| compound | space group | method | volume [Å³/atom] | experiment |
|---|---|---|---|---|
| orthorhombic Y<sub>3</sub>TaO<sub>7</sub> | Cmcm, No. 63 | r2SCAN meta-GGA | 13.2 | Y3TaO7 (C2221): volume = 13.17 Å³/atom (diffraction) |
| Mg7Ni4V4O17 | P-1 | HSE06 hybrid DFT | 9.7 | - |
| rhombohedral Ag<sub>4</sub>GaTa<sub>3</sub>O<sub>12</sub> | R-3, No. 148 | r2SCAN meta-GGA | 11.6 | - |
| Hf32CuC28S8 | R3m | DFT (PBEsol) | 13.5 | - |
| Ta3Au2C2 | R-3m | r2SCAN meta-GGA | 14.2 | - |
| hexagonal Li<sub>3</sub>Pd<sub>2</sub>H<sub>3</sub> | P6<sub>3</sub>/mmc, No. 194 | r2SCAN meta-GGA | 10.9 | - |
| C12F10 | Fdd2 | r2SCAN+rVV10 | 11.7 | - |
| tetragonal dicopper sulfide | - | r2SCAN meta-GGA | 14.6 | volume = 15.02 Å³/atom (diffraction) |
| tetragonal NiCu<sub>6</sub>Ge | P4/mmm, No. 123 | HSE06 hybrid DFT | 12.1 | - |
| monoclinic NiTa<sub>24</sub>S<sub>49</sub> | Cm, No. 8 | r2SCAN meta-GGA | 20.9 | - |
| triclinic Ru<sub>4</sub>Ir<sub>6</sub>Sb<sub>11</sub>Te<sub>9</sub> | P1, No. 1 | r2SCAN+rVV10 | 22.6 | - |
| tetragonal CuBeGePN<sub>4</sub> | I-4, No. 82 | r2SCAN meta-GGA | 9.3 | - |
| InGaAl2Te6 | P1 | HSE06 hybrid DFT | 33.6 | - |
| monoclinic Mg<sub>13</sub>Ni<sub>4</sub>VO<sub>18</sub> | C2/m, No. 12 | r2SCAN+U | 9.3 | - |
| CaLu2Te4 | R-3m | r2SCAN+rVV10 | 32.5 | - |
| TlInSb2 | I-42d | r2SCAN+rVV10 | 35.8 | - |